Calculated properties

With DFT (r2SCAN), we obtain for Y<sub>2</sub>PdAuAl<sub>4</sub> (Amm2, orthorhombic) a volume of 19.1 Å³ per atom. With rVV10, we obtain for PdCu<sub>2</sub>Sn<sub>2</sub> (P-6m2, hexagonal) a volume of 19.2 Å³ per atom. Calculations on YbPdCu<sub>4</sub> (F-43m, cubic) with MS1 yield a volume of 13.7 Å³ per atom. With SG4, we obtain for Cs<sub>2</sub>NaLuF<sub>6</sub> (Fm-3m, cubic) a volume of 18.3 Å³ per atom. With DFT-PBEsol, we obtain for TiWP<sub>2</sub> (P-3m1, trigonal) a volume of 14.4 Å³ per atom. With rSCAN, we obtain for KCdSb (P6<sub>3</sub>/mmc, hexagonal) a volume of 34.9 Å³ per atom. Calculations on BiSbSTeSe (Cm, monoclinic) with r²SCAN+D3(BJ) yield a volume of 29.4 Å³ per atom. With DFT (LDA), we obtain for Rb<sub>3</sub>AuI<sub>2</sub> (Immm, orthorhombic) a volume of 42.4 Å³ per atom. With DFT-PBEsol, we obtain for Pd<sub>2</sub>In<sub>3</sub> (P-3m1, trigonal) (ε_[11-20] = -1%, uniaxial) a volume of 19.6 Å³ per atom. Calculations on ordered Sn<sub>0.5</sub>Ge<sub>0.5</sub> (P3m1, trigonal) with DFT (LDA) yield a volume of 27.4 Å³ per atom. Calculations on NaCaBi (F-43m, cubic) with PET-OMat-S (machine-learned potential) yield a volume of 35.7 Å³ per atom. Calculations on TaPdGe<sub>2</sub> (P4/nmm, tetragonal) with PET-OMat-S (machine-learned potential) yield a volume of 16.4 Å³ per atom. Calculations on WTiSi<sub>2</sub>C<sub>4</sub> (P3m1, trigonal) with HSEsol yield a volume of 11.4 Å³ per atom. With DFT (LDA), we obtain for zinc-blende ZnS (F-43m) a volume of 18.7 Å³ per atom. Measurements on ZnS (F-43m) find a volume of 20.51 Å³/atom (diffraction). With hybrid DFT (HSE06), we obtain for L10 IrMn a volume of 14.5 Å³ per atom. Experiment gives it a volume of 13.53 Å³/atom (diffraction). Calculations on In7PAs6 (R3m) (at 6 GPa) with DFT (r2SCAN) yield a volume of 25.8 Å³ per atom. Calculations on ordered Sc<sub>0.25</sub>Al<sub>0.75</sub>N (Pm, monoclinic) ((100) plane strained biaxially by +3%) with DFT (r2SCAN) yield a volume of 11.6 Å³ per atom. Calculations on MnFeSe<sub>2</sub> (P-4m2, tetragonal) with rVV10 (remark: doubtful: the run may have ended in a false, metastable or unconverged electronic or spin state) yield a volume of 18.9 Å³ per atom. Calculations on CdF<sub>2</sub> (P3m1, trigonal) with DFT (LDA) yield a volume of 12.8 Å³ per atom. In experiments on CdF2 (Fm-3m), the volume is 13.03 Å³/atom (diffraction). Calculations on ScPdCu (I4mm, tetragonal) with DFT-PBEsol yield a volume of 15.5 Å³ per atom. With PET-OMat-S (machine-learned potential), we obtain for MgZr3Pt2AuAl2 (Amm2) a volume of 18.6 Å³ per atom. With DFT (r2SCAN), we obtain for RbTaF<sub>6</sub> (Fm-3m, cubic) (ε_[111] = +3%, uniaxial) a volume of 26.3 Å³ per atom. With PET-MAD-S 1.6 (machine-learned potential), we obtain for beta-TeO<sub>3</sub> ((10-10) plane strained biaxially by -1.6%) a volume of 11.3 Å³ per atom. When unstrained TeO3 (R-3c) is measured, the volume is 11.27 Å³/atom (diffraction). Calculations on alpha-O (C2/m) (at 3 GPa) with HSE06+D3(BJ) yield a volume of 13.8 Å³ per atom. With DFT-PBEsol, we obtain for SrPd<sub>2</sub>In (P6<sub>3</sub>/mmc, hexagonal) (ε_[11-20] = -0.5%, uniaxial) a volume of 22.9 Å³ per atom. With SevenNet-0 (machine-learned potential), we obtain for ErMnCo<sub>4</sub> (F-43m, cubic) a volume of 13.5 Å³ per atom. Calculations on TiNiGe (Pnma, orthorhombic) (ε_[010] = -1%, uniaxial) with DFT (r2SCAN) yield a volume of 13.7 Å³ per atom. Calculations on Ni<sub>2</sub>CuIn (Fm-3m, cubic) with MS-B86bl yield a volume of 13.0 Å³ per atom. Calculations on Lu<sub>2</sub>NS (R3m, rhombohedral) with DFT (r2SCAN) yield a volume of 16.3 Å³ per atom. Calculations on Sr<sub>2</sub>CuZn (R3m, rhombohedral) with PET-MAD-S 1.6 (machine-learned potential) yield a volume of 33.1 Å³ per atom. With optB88-vdW, we obtain for GaAlAsSb (R3m) (-2% biaxial strain in the (0001) plane) a volume of 26.7 Å³ per atom. Calculations on Mg<sub>2</sub>SnSiN<sub>4</sub> (I-42m, tetragonal) (ε_[100] = -4.5%, uniaxial) with DFT-PBEsol yield a volume of 12.0 Å³ per atom.